| crystal | space group | case | method | remark | result | experimental value |
|---|---|---|---|---|---|---|
| MgCaAsI | R-3m, rhombohedral | - | r2SCAN+D3(BJ) | - | volume per atom 29.1 A^3/atom | - |
| AgAuCa₂ | P4/mmm, tetragonal | - | HSE06 hybrid DFT | - | volume per atom 25.1 A^3/atom | - |
| PbCa₂Br₆ | C2/m, monoclinic | - | vdW-DF2 | without LO-TO splitting | highest optical phonon frequency at Γ 213 cm^-1 | - |
| Si₂STe₂Se | Cm, monoclinic | - | rVV10 | - | highest Gamma-point phonon wavenumber of the calculated cell 493.4 cm^-1; mixing energy relative to Si₂SSe₃ and Si₂STe₃ in the Cm structure 5.606 meV atom⁻¹ | - |
| LiNa₃Cs₂P₂ | Pm, monoclinic | - | r2SCAN meta-GGA | - | effective mass of electrons 0.20 mₑ | - |
| TiCuB | P-3m1 | - | DFT (PBEsol) | without LO-TO splitting | highest optical phonon frequency at Γ 991 cm^-1 | - |
| HfFe₄Si₃ | P4/mmm, tetragonal | -1% equibiaxial strain in (001) | r2SCAN meta-GGA | - | lattice constant a 3.950 Å; unit cell dimension c 5.758 Å; crystallographic density Dx 8.985 g cm⁻³; average nearest-neighbor distance ⟨dNN⟩ 2.412 Å; minimum first-shell distance around Fe 2.378 Å; maximum distance from Fe to its first-shell neighbors 3.108 Å | - |
| Zn₂Cd₂S₃Se | R3m, rhombohedral | - | r2SCAN meta-GGA | - | theoretical band gap 1.62 eV | - |
| Zn₃Be₃S₅Se | P3m1, trigonal | - | B1WC | - | theoretical band gap 3.05 eV | - |
| GaTaO₄ (gallium orthotantalate) | Cmmm, orthorhombic | +3% [100] uniaxial strain | DD-r2SCANH | - | theoretical direct gap Eg,dir 3.984 eV | - |
| ordered W₀.₅Mo₀.₅Pt | Pmm2, orthorhombic | - | PET-OMAD-S (machine-learned potential) | - | E_f -0.31 eV atom⁻¹ | - |
| NiTi₂ | I4/mcm, tetragonal | - | HSE06 hybrid DFT | - | theoretical band gap 0.00 eV | - |
| ordered Ge₀.₇₅Sn₀.₂₅ | R-3m, rhombohedral | - | HISS+SOC | - | theoretical band gap 0.00 eV | - |
| AlCuRh₂ | I4/mmm, tetragonal | using the Pt₂CuAl cell parameters | PET-OMat-S (machine-learned potential) | - | lowest optical phonon frequency at Γ (imaginary shown as negative) 91.90 cm^-1 | - |
| Ga₅PBi₂Sb₂ | R3m, rhombohedral | - | HSE12s | - | theoretical band gap 0.00 eV | - |
| ZnZrF₆ (zinc fluorozirconate) | R-3, rhombohedral | +0.8% [0001] uniaxial strain | r2SCAN meta-GGA | - | theoretical band gap 6.80 eV | - |
| ZnHgSSe | P3m1, trigonal | +3% equibiaxial strain in (0001) | ωB97X | - | theoretical band gap 5.01 eV | - |
| Cs3Ag2Cl2Br3 | I4/mmm | -2% uniaxial strain along [110] | DFT (PBEsol) | - | volume per atom 35.1 A^3/atom | - |
| 3R-silver indium oxide | - | - | WC | without LO-TO splitting | highest optical phonon frequency at Γ 598 cm^-1 | highest zone-centre phonon = 614 cm⁻¹ (3-layer polytype, powder, Raman) |
| CaK₂Ge₂S₄ | C2/m, monoclinic | - | AM05 | - | E_f -1.14 eV atom⁻¹ | - |
| 4H-carborundum | P6₃mc, hexagonal | at 7.5 GPa | r2SCAN0 | - | theoretical direct gap Eg,dir 5.437 eV | SiC (cubic, F-43m) at ambient pressure: smallest direct gap = 6.0 eV (300 K) |
| Cu₂Ru | Immm, orthorhombic | using the AgCu₂ cell parameters | DFT (PBEsol) | - | mean density of states in a window of roughly ±0.2 eV centred on EF 1.224 states/eV per atom; average electron speed at the Fermi level 2.711 10⁵ m/s; free-carrier plasma energy averaged over all directions 5.114 eV; (ρλ)_avg over directions 7.073 10⁻¹⁶ Ω m² | - |
| HgPbS₂ | P3m1, trigonal | - | r2SCAN meta-GGA | - | crystallographic density Dx 6.468 g cm⁻³; average nearest-neighbor distance ⟨dNN⟩ 2.647 Å; lattice constant a 4.219 Å; unit cell dimension c 15.71 Å; mean distance between the lead site and the 4 closest atoms 2.864 Å | - |
| LaAuGa6 | P4/mmm | +1% biaxial strain in the (100) plane | DFT (PBEsol) | - | volume per atom 19.4 A^3/atom | - |